Calculated properties

As measured, LuBO3 (R-3c) has a volume of 11.31 Å³/atom (diffraction). We ran PBE0 on calcite lutetium orthoborate in R-3c and found that its volume is 11.4 Å³ per atom. We ran HSE06 with independent particles on Pb2FeOsO6 in R3 (wavelength: 193) and found that its absorption coefficient at 193 nm on HSE06's bands is 87.08 per μm and its electronic permittivity by independent particles on HSE06's bands is 6.82. When the (010) surface of CdZnSbAs in P21/c is calculated with r2SCAN, the surface energy is 0.42 J/m². We ran r2SCAN+U on Mn17Fe13O40 in P-1 and found that its bulk modulus is 168 GPa.